KVOBr3Cl [P1] by PBEsol → theoretical band gap 0.78 eV
vacancy-ordered double perovskite Cs2ZrBr6 [Fm-3m] by PBEsol+D3(BJ)-ATM → static dielectric constant 7.3
Mn2AlB2 MAB phase [Cmmm], +2% biaxial strain in the (001) plane by LDA → density of states within about 0.2 eV of the Fermi level 0.652 states/eV per atom, spin polarisation near the Fermi level 13.26 %, largest spin moment on one atom 0.401 μB; vs measured: unstrained Mn2AlB2 (Cmmm): ordered moment = 0.71 μB (for Mn, 1.6 K, neutron powder diffraction)
Os4Si3Ge [R3] by HSE06 → elastic constant C13 126.9 GPa, elastic constant C33 455.4 GPa, elastic constant C44 89.42 GPa, Poisson's ratio (Hill average) 0.314, longitudinal speed of sound in a polycrystal 5.169 km/s, transverse speed of sound in a polycrystal 2.691 km/s
MgLa2N2 [Fmmm] by PBEsol → density of states within about 0.4 eV of the Fermi level 0.376 states/eV per atom
GeSb2Se2Te2 [R-3m] by HSE06 → volume 27.0 Å³ per atom
Ir3Ga2Al [P4/mmm], -0.75% biaxial strain in the (001) plane by SevenNet-0 (machine-learned potential) → energy relative to the unstrained cell 0.479 meV/atom, mean in-plane stress, positive in tension -0.699 GPa
SrLiAuGeS2Se2 [P1] by r²SCAN → transverse speed of sound in a polycrystal 1.721 km/s, elastic Debye temperature 198.7 K
SnHgSeTe [P63mc] by vdW-DF → electron effective mass 0.46 electron masses
ilmenite-type magnesium metagermanate [R-3], +1% [0001] uniaxial strain, lateral dimensions fixed by r²SCAN → mean distance to the nearest neighbour 1.901 Å, shortest distance from Mg to its first shell of neighbours 2.024 Å, longest distance from Mg to its first shell of neighbours 2.183 Å
ScInN2 [C2/m] by HSE06 → theoretical smallest direct gap 2.567 eV
LaSb2O4I [P4/mmm] by mBEEF → formation energy -2.02 eV per atom
trigonal barium disilicide by WC → density of states within about 0.4 eV of the Fermi level 0.333 states/eV per atom
IrAuSn4 [P4/mmm] by r2SCAN-L → theoretical band gap 0.00 eV
Sc2MgO4 [R3m] by r²SCAN → volume 12.1 Å³ per atom
Pb3ZnSe2Te2 [Amm2] by PBEsol → elastic Debye temperature 164.8 K